Computed values

crystal & space group & functional & volume [Å³ per atom] & experiment \\
\hline
NaCl-type PrN & - & r²SCAN & 17.7 & volume 17.12 Å³/atom (diffraction) \\
Sc2TiRh5B2 & P4/mbm & r²SCAN & 13.4 & - \\
BaYb2Se4 & Pnma & r2SCAN+rVV10 & 28.0 & volume 27.47 Å³/atom (100 K, diffraction) \\
FeNiPt & Amm2 & r²SCAN & 12.8 & - \\
RuI3Cl & Cmcm & r2SCAN+rVV10 & 31.2 & - \\
AgGeS2 & Pmn2_1 & r²SCAN & 21.8 & - \\
Ti3Ir2Au & P4/mmm & r²SCAN & 15.6 & - \\
MgIr2Sn2 & P-3m1 & r²SCAN & 18.8 & - \\
OsC4O4Cl2 & P4_2/mnm & r2SCAN+rVV10 & 17.1 & volume 17.81 Å³/atom (diffraction) \\
Zr4CoNiP2 & Pm & r²SCAN & 16.7 & - \\
Ba2AuIn4Ga3 & P-4m2 & r²SCAN & 26.3 & - \\
SbTe2 & P-3m1 & r2SCAN+rVV10 & 31.8 & - \\
Ti2CuAl3 & R-3m & r²SCAN & 15.1 & - \\
La2Zn2Ge & C2/m & r²SCAN & 23.8 & - \\
Na5PbO4 & Pmmn & r²SCAN & 16.1 & - \\
Na3ScPu2Se6 & C2/m & r2SCAN+rVV10 & 25.1 & - \\
Ti6Co2Zn & Immm & r²SCAN & 15.4 & - \\
CsAs & P-62m & r2SCAN+rVV10 & 37.1 & volume 37.44 Å³/atom (diffraction) \\
RbPuAu2Sb2 & P-3m1 & r2SCAN+rVV10 & 29.2 & - \\
CrNi6Sn & P4/mmm & r²SCAN & 11.7 & - \\
Pr3Ni4Ge4 & Immm & r²SCAN & 18.8 & - \\
Pt6AuSn & P4/mmm & r²SCAN & 16.0 & - \\
Er5Mo2O12 & C2 & r2SCAN+U & 12.8 & - \\
SrPdGaSn & R3m & r²SCAN & 24.8 & - \\